With DFT (PBE), we obtain for W (wolfram) a lattice parameter a of 3.186 Å, a ρ of 18.88 g/cc and a mean nearest-neighbour (NN) spacing of 2.759 Å. As measured, it has a = 3.159 Å (bcc) and a density of 19.3 g/cm³ (cubic).
Calculations on Ta2C (ditantalum carbide) (No. 162) with WC yield an electronic density of states near the Fermi level (within about 0.2 eV) of 0.370 states/eV per atom.
With DFT (PBE), we obtain for Ni2GeSi (No. 26) (-1% strain applied along the [010] axis) an atomic volume of 13.0 Å^3/atom.
With WC, we obtain for Zn2CdMgO4 (No. 156) (P3m1 ordered phase, 30% dissimilar pairs) (remark: doubtful: it includes the strain energy of another functional's geometry) an energy relative to the P3m1 ordering with 20% unlike pairs of -1.583 meV atom⁻¹.
Calculations on TiSiC2 (No. 156) with DFT-LDA yield a mh* (harmonic average over directions) of 0.304 mₑ, a Voigt–Reuss–Hill shear modulus of 79.17 GPa, an aggregate Young's modulus Y (VRH) of 207.9 GPa, a C11 of 359.9 GPa and a C12 of 139.1 GPa.
With r2SCAN meta-GGA, we obtain for Cd4SSeTe2 (P-42m) a lattice parameter a of 6.297 Å, a lattice parameter c of 6.256 Å, a ρ of 5.461 g/cc and a mean nearest-neighbour (NN) spacing of 2.658 Å.
With DFT (PBE), we obtain for Fe2P-type barium dichloride (-2% strain applied along the [0001] axis) an atomic volume of 29.9 Å^3/atom. In the lab, unstrained BaCl2 (Fm-3m) shows a volume of 32.95 Å³/atom (diffraction).
Calculations on SiO2 (silicon(IV) oxide) (No. 5) (-1% strain applied along the [010] axis) with optB88-vdW (remark: doubtful) yield a mh* (harmonic average over directions) of 4.807 mₑ.
With DFT (PBEsol), we obtain for TaSi3C2Ge2 (No. 35) (pressurized to 5 GPa) an electronic density of states near the Fermi level (within about 0.2 eV) of 0.319 states/eV per atom.
With r2SCAN+D3(BJ), we obtain for cubic barium metastannate ((111) biaxial strain, ε = +2%) a computed E_gap of 1.07 eV. Experimentally, unstrained BaSnO3 (perovskite, Pm-3m) has a band gap of 3.1 eV.
Calculations on CuInO2 (copper indium oxide) (No. 99) with DFT (PBE) yield an electronic density of states near the Fermi level (within about 0.2 eV) of 0.375 states/eV per atom and an average Fermi velocity of 4.864 10⁵ m/s.
With PET-OMat-S (machine-learned potential), we obtain for ZrHfCN (No. 156) (+2.4% strain applied along the [1-100] axis) a strain energy per atom of 8.486 meV atom⁻¹ and a σ_uniaxial (tensile > 0) of 9.009 GPa.